When a neutral Fe-on-Ca antisite in CaFeTaO5 in C2/c (32-atom cell) is calculated with DD-r2SCANH (remark: doubtful), the computed widest gap in the density of states around EF is 1.986 eV.

We ran vdW-DF-C09 on As substituting for Se (site 1 of 2) in BPSe4 in P222 (1 in 32) and found that its computed widest gap in the density of states around EF is 0.990 eV and its computed highest occupied to lowest unoccupied eigenvalue gap is 0.150 eV.

When a neutral V_Pb center (site 1 of 2) in CdPb2SSe2 in Imm2, #44 (simulation box of 30 atoms) is calculated with PBEsol, the computed widest gap in the density of states around EF is 0.611 eV and the computed highest occupied to lowest unoccupied eigenvalue gap is 0.000 eV.

We ran HSE06 on a Hg_Cd center (site 2 of 3) in Cd3LiKO4 in Cm, #8 (doped with 11.1% mercury) and found that its computed widest gap in the density of states around EF is 1.956 eV and its computed highest occupied to lowest unoccupied eigenvalue gap is 1.956 eV.

We ran PBEsol on a Co_Zn center in MnZnCa3O6 in R-3c, #167 (site fraction 1/4) (remark: not the ground state; doubtful: the run may have ended in a false, metastable or unconverged electronic or spin state) and found that its computed widest gap in the density of states around EF is 0.599 eV and its computed highest occupied to lowest unoccupied eigenvalue gap is 0.000 eV.

When a P_Se center in Fe2SrOSe2 in Pmmn, #59 (site fraction 1/8) is calculated with HSE06 (remark: not the ground state; doubtful: the k-points may have missed a band edge, or a crossing of bands), the computed widest gap in the density of states around EF is 0.920 eV and the computed highest occupied to lowest unoccupied eigenvalue gap is 0.134 eV.

We ran PBEsol on MnLiAsO5 in P-1, #2 and found that its computed widest gap in the density of states around EF is 0.608 eV and its computed highest occupied to lowest unoccupied eigenvalue gap is 0.608 eV.

We ran HSE06 on a sheet of Hf3Zr2S8Te2 and found that its computed widest gap in the density of states around EF is 0.641 eV and its computed highest occupied to lowest unoccupied eigenvalue gap is 0.641 eV.

When a neutral B_Al center in AlGaBN3 in Cc, #9 (simulation box of 36 atoms) is calculated with DD-PBE0, the computed widest gap in the density of states around EF is 5.469 eV and the computed highest occupied to lowest unoccupied eigenvalue gap is 5.469 eV.

When β-ZnP2 in P21/c is calculated with v2-sregTM, the computed widest gap in the density of states around EF is 0.831 eV and the computed highest occupied to lowest unoccupied eigenvalue gap is 0.831 eV. As measured, it has a band gap of 1.6 eV (beta, monoclinic, exciton optical spectroscopy).

We ran HSE06 on a neutral V_O center (site 4 of 6) in ZrHf3O8 in Amm2, #38 (simulation box of 24 atoms) and found that its computed widest gap in the density of states around EF is 3.387 eV and its computed highest occupied to lowest unoccupied eigenvalue gap is 2.320 eV.

We ran AM05 on an Y_Ti center (13-fold site) in Fe3Ti2As2 in R3m, #160 (doped with 12.5% yttrium) and found that its computed widest gap in the density of states around EF is 0.468 eV and its computed highest occupied to lowest unoccupied eigenvalue gap is 0.000 eV.

When FrLuO2 in P63/mmc is calculated with HSE06, the computed widest gap in the density of states around EF is 3.857 eV and the computed highest occupied to lowest unoccupied eigenvalue gap is 3.857 eV.

When a Nb_Pb center in alpha-lead dioxide (doped with 12.5% niobium) is calculated with HSE06, the computed widest gap in the density of states around EF is 0.734 eV and the computed highest occupied to lowest unoccupied eigenvalue gap is 0.000 eV. As measured, undoped PbO2 (β, P42/mnm) has an optical gap of 1.7 eV.

We ran r2SCAN on a neutral Ta vacancy in KTaO3 in Cmmm (40-atom cell) and found that its computed widest gap in the density of states around EF is 2.060 eV and its computed highest occupied to lowest unoccupied eigenvalue gap is 1.538 eV. Measurements on undoped KTaO3 (cubic perovskite, Pm-3m) find a band gap of 3.62 eV (286 K, second of two analyses of same data, Faraday effect).

When Ta2LuLaO8 in P2, #3 is calculated with LAK, the computed widest gap in the density of states around EF is 4.677 eV and the computed highest occupied to lowest unoccupied eigenvalue gap is 4.677 eV.

We ran HSE06 on Ga5InP6 in Pmm2, #25 and found that its computed widest gap in the density of states around EF is 2.172 eV and its computed highest occupied to lowest unoccupied eigenvalue gap is 2.172 eV.

We ran PBEsol0 on a neutral V_H center in PdKCsH4 in I-4m2, #119 (simulation box of 56 atoms) (remark: doubtful) and found that its computed widest gap in the density of states around EF is 2.221 eV.

When Al6GaYN8 in P-42m, #111 is calculated with HSE06, the computed widest gap in the density of states around EF is 3.957 eV and the computed highest occupied to lowest unoccupied eigenvalue gap is 3.957 eV.

We ran HSE06 on an As_Te center in TlHgKTe in F-43m, #216 (site fraction 1/8) (remark: doubtful: the k-mesh, or the interpolation on it, may be too coarse) and found that its computed widest gap in the density of states around EF is 0.854 eV.

We ran r2SCAN0 on an As_P center in IrPTe in Pbca, #61 (site fraction 1/8) and found that its computed widest gap in the density of states around EF is 2.294 eV and its computed highest occupied to lowest unoccupied eigenvalue gap is 2.294 eV.

When a Li_Si center in β-silicon nitride (site fraction 1/18) is calculated with LDA (remark: doubtful: the moment doesn't fit the electron count, so bands are partly filled on this k-mesh), the computed widest gap in the density of states around EF is 3.884 eV and the computed highest occupied to lowest unoccupied eigenvalue gap is 0.000 eV. In experiments on undoped Si3N4 (amorphous), the band gap is 5.0 eV (stoichiometric).

We ran HSE06 on Al5GaInP7 in R3m, #160 and found that its computed widest gap in the density of states around EF is 1.786 eV and its computed highest occupied to lowest unoccupied eigenvalue gap is 1.786 eV.

We ran HSE06 on Al2NP in Pmn21, #31 and found that its computed widest gap in the density of states around EF is 1.032 eV and its computed highest occupied to lowest unoccupied eigenvalue gap is 1.032 eV.